First-principles data

r2SCAN predicts that CaPbFe2O5 (Amm2) has a calculated minimum vertical gap between the valence and conduction bands of 1.61 eV. r2SCAN gives Ca2Fe3O8 (P-1) a calculated minimum vertical gap between the valence and conduction bands of 0.88 eV. r2SCAN gives Na2BiRuO6 (R-3) a calculated minimum vertical gap between the valence and conduction bands of 1.04 eV. r2SCAN gives Ra2YPaO6 (P4/mnc) a calculated minimum vertical gap between the valence and conduction bands of 3.89 eV. HSE06 gives KDyO2 (R-3m) (remark: 4f levels left out) a calculated minimum vertical gap between the valence and conduction bands of 5.60 eV. HSE06 predicts that monoclinic Cu2SiS3 (Cc) has a calculated minimum vertical gap between the valence and conduction bands of 2.46 eV. In the lab, it shows a band gap of 2.56 eV (powder). HSE06 gives NbSiBr7 (P3) a calculated minimum vertical gap between the valence and conduction bands of 1.66 eV. HSEsol predicts that BaBeSi2Te6 (C2) has a calculated minimum vertical gap between the valence and conduction bands of 1.50 eV and a mass density of 4.77 g cm⁻³. HSE06 gives bismuth orthoborate (BiBO3) (P2_1/c) a calculated minimum vertical gap between the valence and conduction bands of 4.41 eV, a mass density of 6.64 g cm⁻³ and a formation energy with respect to competing phases of -11 meV/atom. HSE06 predicts that LaYO2Cl2 (Pmma) has a calculated minimum vertical gap between the valence and conduction bands of 6.02 eV. HSE06 gives CuAuI4 (C2/c) a calculated minimum vertical gap between the valence and conduction bands of 0.77 eV, a mass density of 5.67 g cm⁻³ and a formation energy with respect to competing phases of 14 meV/atom. HSE06 predicts that Cs3AgSn4 (Pmmn) has a calculated minimum vertical gap between the valence and conduction bands of 1.44 eV. PBE gives Be4BO4N (Cmc21) a calculated minimum vertical gap between the valence and conduction bands of 6.73 eV. HSE06 predicts that CaBi2S4 (R-3m) has a calculated minimum vertical gap between the valence and conduction bands of 2.04 eV. HSE06 predicts that CsTaCl6 (R-3) has a calculated minimum vertical gap between the valence and conduction bands of 4.06 eV. PBE predicts that KGaSe2 (I4/mcm) (no spin) has a calculated minimum vertical gap between the valence and conduction bands of 2.17 eV. HSE06 predicts that LiMnAs (Pnma) has a calculated minimum vertical gap between the valence and conduction bands of 1.68 eV. PBE predicts that calcium metaantimonate (CaSb2O6) (P4_2/mnm) has a calculated minimum vertical gap between the valence and conduction bands of 0.75 eV. HSE06 gives Cs2CdHf2O6 (I4/mmm) a calculated minimum vertical gap between the valence and conduction bands of 4.32 eV, a mass density of 6.96 g cm⁻³ and a formation energy with respect to competing phases of 69 meV/atom. r²SCANh predicts that hexagonal lithium zinc antimonide (P6_3mc) has a calculated minimum vertical gap between the valence and conduction bands of 1.18 eV, a mass density of 5.32 g cm⁻³ and a formation energy with respect to competing phases of -50 meV/atom. In experiments on it, the density is 5.222 g/cm³ (GaGeLi type). HSE06 predicts that Na2LuAuCl6 (P2_1/c) has a calculated minimum vertical gap between the valence and conduction bands of 5.12 eV. HSEsol gives KCu2NbS4 (P-42m) a calculated minimum vertical gap between the valence and conduction bands of 3.07 eV and a mass density of 2.90 g cm⁻³. HSE06 gives ordered InSb0.75P0.25 (Pmm2) a calculated minimum vertical gap between the valence and conduction bands of 0.27 eV. r²SCAN+D4 predicts that LuMoO4(IO3) (P-1) has a calculated minimum vertical gap between the valence and conduction bands of 4.20 eV. HSE06 gives Tl2AgVS4 (C2/c) a calculated minimum vertical gap between the valence and conduction bands of 2.09 eV. HSE06 predicts that AlHTe (Pmn21) has a calculated minimum vertical gap between the valence and conduction bands of 3.27 eV, a mass density of 3.09 g cm⁻³ and a formation energy with respect to competing phases of 35 meV/atom. r²SCAN+U predicts that Rb4VO3Br2 (Cmcm) has a calculated minimum vertical gap between the valence and conduction bands of 1.77 eV. HSE06 gives barium metaphosphate (BaP2O6) (C2) a calculated minimum vertical gap between the valence and conduction bands of 7.22 eV. HSE06 predicts that Rb2SiCl6 (Fm-3m) has a calculated minimum vertical gap between the valence and conduction bands of 4.42 eV. r2SCAN gives KCoCl4 (C2/c) a calculated minimum vertical gap between the valence and conduction bands of 1.77 eV. r²SCAN+U predicts that Ni4Co2U2O11 (I4/mmm) has a calculated minimum vertical gap between the valence and conduction bands of 1.61 eV. r²SCAN+U predicts that Cs2FeVF6 (C2) has a calculated minimum vertical gap between the valence and conduction bands of 2.44 eV.